First-principles data

Mg2ScTaO6 (P-1) by HSE06 -> calculated band gap Eg 5.78 eV
CaGaSiN3 (Cc) by an optimally tuned hybrid with spin-orbit coupling -> calculated band gap Eg 5.35 eV
Na2TaVO6 (R3) by DD-r2SCANH with spin-orbit coupling -> calculated band gap Eg 3.83 eV
Ba3Ir4Ge4 (I-43m) by r²SCAN -> calculated band gap Eg 0.00 eV
SrCuH (Cmcm) by r²SCAN -> calculated band gap Eg 0.00 eV
Au5Cd8 (I-43m) by r²SCAN -> calculated band gap Eg 0.00 eV
K2ZrSe3 (C2/m) by HSE06 -> calculated band gap Eg 2.33 eV
CaMgZnN2 (P-3m1) by HSE06 -> calculated band gap Eg 2.41 eV; vs lab value: CaMgZnN2 (alloy, P-3m1): band gap = 2.45 eV (300 K, band-to-band photoluminescence peak)
Hg3SbS4Cl (R3) by DD-RSH-CAM with spin-orbit coupling -> calculated band gap Eg 3.18 eV
I3Cl (Pmmn) by HSE06 -> calculated band gap Eg 2.00 eV
KLaMo2O6 (Fm-3m) by r²SCAN -> calculated band gap Eg 0.00 eV
Mg6Al6Ge4S19 (Pm) by HSE06 -> calculated band gap Eg 2.59 eV
zinc antimonate (ZnSb2O6) (P-31m) by HSE06 -> calculated band gap Eg 3.47 eV; vs lab value: ZnSb2O6 (P42/mnm): band gap = 3.35 eV (powder, UV-vis diffuse reflectance)
Sc2Ni3Si (P6_3/mmc) by r²SCAN -> calculated band gap Eg 0.00 eV
LiSrAlP2 (P3m1) by HSE06 -> calculated band gap Eg 1.29 eV
Ru3Rh3Ge8 (C2) by r²SCAN -> calculated band gap Eg 0.00 eV
CdGaAlTe4 (I-4) by HSE06 -> calculated band gap Eg 2.07 eV
Na2Al2O(BO3)2 (P-3m1) by HSE06 -> calculated band gap Eg 5.28 eV
rubidium thiocyanate (RbSCN) (Cm) by HSE06 -> calculated band gap Eg 5.36 eV
LaBi3O4S2 (C2/m) by HSE06 -> calculated band gap Eg 1.83 eV
LaNiSi (I4_1md) by r²SCAN -> calculated band gap Eg 0.00 eV; vs lab value: band gap = 0 eV (a metal, no gap)
Ce3SnC (Pm-3m) by r2SCAN+rVV10 -> calculated band gap Eg 0.00 eV
RbNaSO3 (P-3m1) by HSE06 -> calculated band gap Eg 6.19 eV
RbK(BrO3)2 (R3m) by HSE06 -> calculated band gap Eg 5.31 eV
D022 TiAl3 (I4/mmm) by r²SCAN -> calculated band gap Eg 0.00 eV; vs lab value: TiAl3 (phase not stated): band gap = 0 eV (metallic, no gap)
W9Al2Si (P4_2/mmc) by r²SCAN -> calculated band gap Eg 0.00 eV
CsHf(OH)5 (P-1) by HSE06 -> calculated band gap Eg 5.85 eV
CuGePSe (R3m) by r²SCAN -> calculated band gap Eg 0.00 eV
NaMgSb (P4/nmm) by HSE06 -> calculated band gap Eg 1.59 eV
NaZn4As3 (R-3m) by HSE06 -> calculated band gap Eg 0.76 eV
Na3TlF6 (P-31c) by HSE06 -> calculated band gap Eg 5.60 eV
mercury tungstate (HgWO4) (P2/c) by an optimally tuned hybrid with spin-orbit coupling -> calculated band gap Eg 3.55 eV